the Fe-Ga compound Fe7Ga (space group I4/mmm) (-1.5% (110) biaxial strain) was studied in DFT-r2SCAN (remark: without LO-TO splitting), where its highest optical phonon frequency at Γ equals 312 cm-1.
Within MACE-MPA-0 (machine-learned potential), the hafnium zirconium oxide HfZr3O (space group Pm-3m) (remark: without LO-TO splitting) is found to have a highest optical phonon frequency at Γ of 376 cm-1.
Within DFT-PBEsol, the Ta-Ir-Zn compound TaIrZn (space group Imm2) (using the TaIrAu cell parameters) (remark: without LO-TO splitting) is found to have a highest optical phonon frequency at Γ of 195 cm-1.
Within DFT-PBEsol, the strontium vanadium oxide Sr3V2O6 (space group I4/mmm) (remark: doubtful; without LO-TO splitting) is found to have a highest optical phonon frequency at Γ of 584 cm-1.
the Fe-Pd-Al compound FePdAl2 (space group P4/mmm) was studied in MACE-MPA-0 (machine-learned potential) (remark: without LO-TO splitting), where its highest optical phonon frequency at Γ equals 364 cm-1.
Within DFT-r2SCAN, Sr6S5Te (space group C2/m) (on the lattice of Ba6S5Te) (remark: without LO-TO splitting) is found to have a highest optical phonon frequency at Γ of 194 cm-1.
Within GFN1-xTB (tight binding), B2NP (space group P-4m2) (remark: without LO-TO splitting) is found to have a highest optical phonon frequency at Γ of 945 cm-1.
Within WC, delafossite InCuO2 (+3.6% shear deformation between [0001] and [1-100]) (remark: without LO-TO splitting) is found to have a highest optical phonon frequency at Γ of 651 cm-1. As measured, unstrained InCuO2 (3-layer polytype, R-3m) has a highest zone-centre phonon of 678 cm⁻¹ (powder, Raman).
Within rVV10, Mo4S7Se (space group Cm) (remark: without LO-TO splitting) is found to have a highest optical phonon frequency at Γ of 441 cm-1.
the barium yttrium oxide BaY2O4 (space group Fd-3m) was studied in DFT-HSE06 (remark: without LO-TO splitting), where its highest optical phonon frequency at Γ equals 570 cm-1.
Within HISS, the Mn-Zn-Ga compound MnZnGa (space group P4/nmm) (remark: doubtful; without LO-TO splitting) is found to have a highest optical phonon frequency at Γ of 238 cm-1.
Within DFT-r2SCAN, the cadmium zinc tungsten arsenide CdZn2WAs4 (space group I-42m) (remark: without LO-TO splitting) is found to have a highest optical phonon frequency at Γ of 272 cm-1.